Calculated properties

GAM predicts that the Mn-Ni compound Mn₃Ni in Pm3̄m (remark: doubtful; without LO-TO splitting) has an ω_max(Γ) of 288 cm⁻¹. DFT-HSE06 predicts that Lu₄Se₅S in Pm has an average Lu-site bond length (6 nearest neighbors) of 2.817 Å. As measured, unstrained GaS (P63/mmc) has a volume of 21.57 Å³/atom (diffraction). MACE-MPA-0+D3(BJ) (machine-learned potential) gives beta-GaS in P6₃/mmc (-0.75% uniaxial strain along [0001]) a mean atomic volume of 21 Å^3/atom. PET-OMAD-S (machine-learned potential) gives the Sr-Zn compound Sr₄Zn in I4/mmm a G_Hill of 10.73 GPa, an isotropic Young's modulus in the Voigt–Reuss–Hill (VRH) scheme of 26.03 GPa, an elastic stiffness c11 of 36.47 GPa, an elastic stiffness c12 of 2.37 GPa, an elastic stiffness c13 of 8.51 GPa and an elastic stiffness c33 of 24.54 GPa. DFT-PBEsol predicts that the sodium lanthanum gold antimonide NaLaAuSb in F4̄3m has a calculated bandgap of 0.2 eV. DFT-PBEsol gives Al₄P₃As in Amm2 a calculated smallest direct gap of 1.316 eV. DFT-r2SCAN predicts that Al₄In₂P₃As₃ in P3m1 has a harmonic mean of the directional hole effective masses of 0.274 m₀. optPBE-vdW predicts that the magnesium zinc selenide MgZnSe₂ in R3m has an elastic stiffness c13 of 30.79 GPa, an elastic stiffness c33 of 89.77 GPa, an elastic stiffness c44 of 16.82 GPa, a ν (Hill average) of 0.322, a polycrystalline longitudinal sound velocity of 4.353 km/s and a transverse wave speed c_T in a polycrystalline solid of 2.231 km/s.